DFT results

Li2Cs2GeO4 in P-1 / r²SCAN / enthalpy of formation -1.98 eV/atom
Rb2Na3(N3)5 in P-1 / r²SCAN / enthalpy of formation -0.13 eV/atom
Li3CsS2 in C2/m / r²SCAN / bulk modulus K 25 GPa
Ge2TeS in Pc / PBE / net magnetization 0.00 μ_B/atom
monoclinic Cu2GeS3 / HSE06 / calculated bandgap 0.95 eV; vs observed: band gap = 1.59 eV (exciton photoluminescence)
TiH6B in Pban / r²SCAN+D4 / D_calc 2.18 g cm⁻³ / formation energy ΔE_cp relative to the most competing phases 174 meV/atom / density of states at the Fermi level 0.22 per eV per atom
Zn2P2S6 in P-1 / r²SCAN+rVV10 / net magnetization 0.00 μ_B/atom
W2CoLi2O8 in P-1 / PBEsol+DMFT at 600 K, paramagnetic / largest equal-time local moment ⟨m_z²⟩^(1/2) from dynamical mean-field theory (DMFT) 2.88 μB / largest long-time local moment (z component, paramagnetic DMFT) 2.8 μB / calculated energy gap of the paramagnetic state from dynamical mean-field theory 2.5 eV; vs observed: optical gap = 2.69 eV (powder, UV-visible spectroscopy)
KCaO3H3 in P1 / r²SCAN / net magnetization 0.00 μ_B/atom
GaInCdTe4 in I-4 / HSE06 / calculated minimum direct band gap 1.80 eV / D_calc 5.58 g cm⁻³ / formation energy ΔE_cp relative to the most competing phases -1 meV/atom
RuNi3TmB4 in Pmn21 / PBE / shear elastic modulus 88 GPa / modulus of elasticity 232 GPa
IrSBr5 in P-1 / HSE06 / calculated minimum direct band gap 1.98 eV
VFeO4 in I41md, transition: Néel / r²SCAN fit to orders, Monte Carlo / Néel temperature from energy mapping 207 K; vs observed: VFeO4 (P-1): Néel temperature = 22 K (Mössbauer)
Bi2Mg2Eu in P-3m1 / PBE / D_calc 6.47 g cm⁻³ / formation energy ΔE_cp relative to the most competing phases -106 meV/atom / E_coh per atom 2.57 eV/atom / density of states at the Fermi level 0.08 per eV per atom
GaTiZr in P63/mmc / r²SCAN / enthalpy of formation -0.47 eV/atom
Ruddlesden–Popper Zr2Sr3O7 in Cmc21 / r²SCAN / D_calc 5.21 g cm⁻³ / formation energy ΔE_cp relative to the most competing phases 7 meV/atom / E_coh per atom 6.54 eV/atom
MnFe2B in I-4 / r²SCAN / maximum local magnetic moment 2.72 μB / magnetic polarization J 2.20 T / spin polarization ratio at the Fermi energy (absolute value) 30 % / energetic preference for ferromagnetism over the lowest-lying alternative ordering 86 meV per magnetic atom
Rb4K2Xe3Te3 in I4/mmm / r²SCAN / D_calc 3.89 g cm⁻³ / formation energy ΔE_cp relative to the most competing phases 77 meV/atom / E_coh per atom 1.81 eV/atom
AlAsO4 in P2/c / r²SCAN / calculated bandgap 3.46 eV
Al2HgTe4 in C2/m / r²SCAN+rVV10 / enthalpy of formation -0.41 eV/atom
InBe2LiTe4 in I-4 / HSEsol / net magnetization 0.00 μ_B/atom
NaMgF3 in R3c / PBE0 / calculated minimum direct band gap 9.82 eV / D_calc 3.00 g cm⁻³ / formation energy ΔE_cp relative to the most competing phases 8 meV/atom; vs observed: NaMgF3 (neighborite, Pnma): density = 3.06 g/cm³ (calculated from lattice constants, X-ray cell)
BaNiBi3 in P63/mmc / r²SCAN / enthalpy of formation -0.37 eV/atom
Pd12Mn6Na5O36 in Cm / r²SCAN+U / cell volume per atom 12.9 Å³/atom
Sr2BaAs2 in P-3m1 / r²SCAN / calculated bandgap 1.76 eV
Zn2AlNbN4 in I-4 / r²SCANh / enthalpy of formation -0.88 eV/atom
Cs6AuSbTe in P-6 / r²SCAN+rVV10 / enthalpy of formation -0.72 eV/atom
Ta3Cr2AlO12 in I41md / r²SCAN+U / maximum local magnetic moment 2.39 μB / magnetic polarization J 0.00 T / energetic preference for ferromagnetism over the lowest-lying alternative ordering -5 meV per magnetic atom
Hf2GeO6 in P2/c / r²SCAN / enthalpy of formation -3.11 eV/atom
NaCoGeO4 in Imma / r²SCAN / net magnetization 0.00 μ_B/atom
PtI2 in P42/m / r²SCAN+rVV10 / D_calc 7.25 g cm⁻³ / E_coh per atom 3.11 eV/atom; vs observed: PtI2 (P21/c): density = 7.65 g/cm³; PtI2 (phase not stated): cohesive energy = 2.87 eV per atom (heats of formation)
Co2Ni3Zn5 in P4/mmm, double counting: fixed, kelvin: 600 / PBEsol+DMFT at 600 K with a fixed double counting, paramagnetic / DMFT bandgap E_g in the PM phase 0.0 eV / DMFT quasiparticle mass enhancement m*/m_b 2.2 / DMFT-calculated electronic heat capacity coefficient per f.u. 39.0 mJ/(mol K²) / largest long-time local moment (z component, paramagnetic DMFT) 0.8 μB / largest equal-time local moment ⟨m_z²⟩^(1/2) from dynamical mean-field theory (DMFT) 1.49 μB